Computed values

Li2In2SiSe6 (Cc, monoclinic), (010)-oriented surface, atoms: as cut, against: water by band alignment (HSE06, as a correction to r2SCAN+rVV10) => margin for making hydrogen at pH 7 by HSE06 0.17 eV, margin for making oxygen at pH 7 by HSE06 1.04 eV, limiting margin for splitting neutral water by HSE06 0.17 eV
Sb3Te2Se2 (C2/m, monoclinic), (100)-oriented surface by r2SCAN+rVV10 => surface energy 0.27 J/m2
stannite-type CuZn2GaSe4, (110)-oriented surface by HSE06, as a correction to r2SCAN+rVV10 => ionisation energy by HSE06 5.87 eV, electron affinity by HSE06 at the most stable face 4.01 eV
Ga2Ge2O7 (P21/c, monoclinic) by DD-r2SCANH with spin-orbit coupling => calculated band gap 6.13 eV
Hg4TeSeS2 (I-42m, tetragonal) by r2SCAN+rVV10 => energy of formation -0.18 eV/atom
Ga2GeBr8 (C2/m) by rev-vdW-DF2 => volume 32.2 Å³/atom
Ta2Al3 (C2/m), (31-2) surface by r2SCAN meta-GGA => surface energy 1.92 J/m2
Ag2PbHgSe2S2 (C2, monoclinic) by r2SCAN+rVV10 => bulk modulus 40 GPa
Nb2Pt3 (Immm, orthorhombic), (110)-oriented surface by r2SCAN meta-GGA => work function 4.86 eV
BaY2S4 (Pnma, orthorhombic), (302)-oriented surface by r2SCAN meta-GGA => surface energy 0.81 J/m2
BiCu16B15Se32 (I-4, tetragonal) by r2SCANh => calculated band gap 1.72 eV
Pt3Ge2 (Cmcm, orthorhombic) by r2SCAN meta-GGA => mean energy of a set of vacancies 0.56 eV
Ti2TaPt5 (Ibam) by r2SCAN meta-GGA => density 16.54 g/cm³, energy above competing phases 28 meV/atom, cohesive energy 6.63 eV/atom, states at Fermi level 0.44 per eV per atom
AgBiO2 (P21/m) by r2SCAN meta-GGA => electronic permittivity by r2SCAN 5.90
Cu2As (P4/nmm, tetragonal) by r2SCAN meta-GGA => volume 13.9 Å³/atom; vs expt.: volume 14.21 Å³/atom (diffraction)
IrZn4 (I4/m, tetragonal), (121)-oriented surface by r2SCAN meta-GGA => work function 4.64 eV
bismuth dioxide (C2/c, monoclinic) by r2SCAN+rVV10 => net moment 0.00 μB/atom
Zn8GaO5(BO3)2(OH)3 (C2, monoclinic) by r2SCANh => net moment 0.00 μB/atom
Ba2VS4 (P21/m) by r2SCAN meta-GGA => elongation of the equilibrium shape 1.1, flatness of the equilibrium shape 1.04, share of the equilibrium shape on its main form of face 35 %, mean surface energy of the equilibrium shape 0.326 J/m², formation energy of a 5 nm particle -1.816 eV per atom, sphericity of the equilibrium shape 0.87
ZrGe2O6 (C2/c, monoclinic), (110)-oriented surface by r2SCAN meta-GGA => surface energy 0.86 J/m2
MoGa15Si8Te8 (C2, monoclinic) by r2SCAN+rVV10 => largest atomic moment 0.64 μB, magnetisation 0.00 T, lead of parallel spins over the best other order -1 meV per magnetic atom
ZnAl2GeN4 (I-42m, tetragonal) by a search for surface states (r2SCAN) (remark: may differ on a face or cut of like energy) => calculated semilocal surface band gap 2.45 eV
BaZr2O5 (Pnma, orthorhombic), face: (1 0 0) by a search for surface states (r2SCAN) => calculated gap at the face 4.08 eV
Ni2MnTe3 (P21/m, monoclinic) by r2SCAN+rVV10 => volume 22.0 Å³/atom
ZrIrSi (Pnma), (100) surface by r2SCAN meta-GGA => surface energy 2.40 J/m2
barium zincate (P3121, trigonal), start: r²SCAN by G₀W₀@r2SCAN => least direct gap by G0W0 from r2SCAN 4.40 eV, excess of the least direct gap over the band gap by G0W0 from r2SCAN 0.02 eV
L12 CrPt3, (111)-oriented surface by r2SCAN meta-GGA => surface energy 1.85 J/m2
CuSe (Cmcm) by DFT (PBEsol) => volume 19.0 Å³/atom; vs expt.: CuSe (P63/mmc): volume 19.31 Å³/atom (diffraction)
Co2Pd3 (R-3m, rhombohedral) by r2SCAN meta-GGA => density 10.76 g/cm³, energy above competing phases 74 meV/atom, cohesive energy 4.30 eV/atom, states at Fermi level 0.97 per eV per atom
Ca7CoPt24O48 (Cmmm, orthorhombic) by HSE06 hybrid DFT => calculated band gap 1.13 eV
Cu13Ge2 (P-1, triclinic) by DFT (PBEsol) => energy of formation -0.01 eV/atom
BeCN2 (I-4m2, tetragonal), (112)-oriented surface by r2SCAN meta-GGA => surface energy 0.64 J/m2